First-principles data

With HSE06, we obtain for Na4Hf5O12 in P-3m1, No. 164 a calculated direct gap Eg^dir of 3.94 eV and a calculated fundamental gap including spin–orbit effects of 3.94 eV.
Calculations on CsLaZnTe3 in Cmcm with HSE06 yield a calculated direct gap Eg^dir of 2.29 eV. Experiment gives it a band gap of 2.12 eV (orthorhombic, approximate).
Calculations on CsTlMnCl4 in P4/nmm, No. 129 with r2SCAN+U yield a calculated direct gap Eg^dir of 4.33 eV and a calculated fundamental gap including spin–orbit effects of 3.94 eV.
With r2SCAN+rVV10, we obtain for ZnCN2 in I-42d a calculated direct gap Eg^dir of 4.20 eV.
Calculations on MgAl2S4 in Cccm, No. 66 with HSE06 yield a calculated direct gap Eg^dir of 3.55 eV. In the lab, MgAl2S4 (Pnma) shows an optical gap of 4.33 eV (at 13 K, by optical absorption, on a single crystal).
With r²SCAN, we obtain for ZnMoO4 in P2/c a calculated direct gap Eg^dir of 2.57 eV. As measured, ZnMoO4 (P2/c) has a band gap of 3.17 eV (powder, diffuse reflectance).
With HSE06, we obtain for Ba4Nb2O9 in P63/m, No. 176 a calculated direct gap Eg^dir of 5.22 eV, a calculated fundamental gap including spin–orbit effects of 5.22 eV, a density of 5.52 g/cc and an E_compound − E_competing phases of -23 meV per atom.
With r2SCANh, we obtain for Li5ReN4 in Pmmn, No. 59 a calculated direct gap Eg^dir of 4.04 eV, a calculated fundamental gap including spin–orbit effects of 4.04 eV, a density of 4.31 g/cc and an E_compound − E_competing phases of -99 meV per atom.